First-principles data

Within r²SCAN, Ba₂Be₃B₂O₈ (No. 155) is found to have a volume of 10.7 Å3/atom.
In experiments on BaPbO3 (C2/m), the volume is 15.47 Å³/atom (diffraction). Within r²SCAN, the barium lead oxide BaPbO₃ (No. 62) is found to have a volume of 15.8 Å3/atom.
Experimentally, NpO2 (Fm-3m) has a volume of 13.37 Å³/atom (diffraction). Within HSE06, fluorite NpO₂ is found to have a volume of 13.2 Å3/atom.
the sodium gallium bromide NaGaBr₄ (No. 19) was studied in r2SCAN+rVV10, where its volume equals 29.9 Å3/atom.
When PdHg (P4/mmm) is measured, the volume is 16.95 Å³/atom (diffraction). potarite (PdHg) (No. 123) was studied in r²SCAN, where its volume equals 17.5 Å3/atom.
Ca(NH2)2 (I41/amd) was studied in r²SCAN, where its volume equals 9.8 Å3/atom.
intermetallic CsPt₂Pb (No. 194) was studied in r2SCAN+rVV10, where its volume equals 30.6 Å3/atom.
Within PBE+D3, GaZrTaO6 (P42nm) is found to have a volume of 11.6 Å3/atom.
LuYAl2O6 (Pmn21) was studied in LDA, where its volume equals 9.7 Å3/atom.
ScInSe2 (R-3m) was studied in r²SCAN, where its volume equals 25.5 Å3/atom.
Within r²SCAN, intermetallic Ni₂IrPt₂ (No. 107) is found to have a volume of 13.3 Å3/atom.
Within r²SCAN, the protactinium osmium boride PaOs₃B (No. 221) is found to have a volume of 14.9 Å3/atom.
the rhodium cadmium germanide Rh₂CdGe (No. 123) was studied in r²SCAN, where its volume equals 15.1 Å3/atom.
Experimentally, ZrS (P4/nmm) has a volume of 19.88 Å³/atom (diffraction). Within r²SCAN, the zirconium sulfide ZrS (No. 129) is found to have a volume of 18.0 Å3/atom.
Within r2SCAN+rVV10, Tl₃IBr₂ (No. 123) is found to have a volume of 32.7 Å3/atom.
In experiments on NdRuSi2 (P21/m), the volume is 18.17 Å³/atom (diffraction). Within r²SCAN, the neodymium ruthenium silicide NdRuSi₂ (No. 11) is found to have a volume of 18.5 Å3/atom.
Within GGA-PBEsol, the hafnium niobium molybdenum carbide Hf₂NbMo₂C₄ (No. 12) is found to have a volume of 12.2 Å3/atom.
the yttrium silver telluride YAgTe₂ (No. 113) was studied in r2SCAN+rVV10, where its volume equals 29.4 Å3/atom.
InGeSbO₆ (No. 149) was studied in r²SCAN, where its volume equals 11.3 Å3/atom.
Within r²SCAN, La₆O₈(O₂) (No. 8) is found to have a volume of 15.9 Å3/atom.
Measurements on Ca2PI (R-3m) find a volume of 29.75 Å³/atom (diffraction). Ca₂PI (No. 166) was studied in r²SCAN, where its volume equals 29.8 Å3/atom.
Within rev-vdW-DF2, LiNO₃ (No. 167) is found to have a volume of 9.6 Å3/atom.
Within r2SCAN+rVV10, TlSbO₂ (No. 15) is found to have a volume of 19.9 Å3/atom.
Within r2SCAN+rVV10, the thallium palladium selenide Tl₂PdSe₂ (No. 55) is found to have a volume of 25.4 Å3/atom.
Within r2SCAN+rVV10, GaAlTe5 (I-4) is found to have a volume of 31.7 Å3/atom.
Within r²SCAN, Ca4B6O13 (I-43m) is found to have a volume of 10.7 Å3/atom.
Experiment gives LaPd3 (Pm-3m) a volume of 18.89 Å³/atom (diffraction). Within r²SCAN, intermetallic LaPd₃ (No. 194) is found to have a volume of 18.8 Å3/atom.
Within r2SCAN+rVV10, the potassium tin hydride KSn₂H (No. 156) is found to have a volume of 27.8 Å3/atom.
Cs₄LiSiO₄ (No. 2) was studied in GGA-PBE, where its volume equals 40.8 Å3/atom.
Within GGA-PBE, the lanthanum rhodium zinc germanide LaRh₆ZnGe₃ (No. 187) is found to have a volume of 16.1 Å3/atom.
As measured, Li2WO4 (C2/c) has a volume of 10.36 Å³/atom (diffraction). the lithium tungsten oxide Li₂WO₄ (No. 122) was studied in PBE0, where its volume equals 12.7 Å3/atom.
Within LDA, the rubidium barium hydride Rb₃BaH₅ (No. 194) is found to have a volume of 21.7 Å3/atom.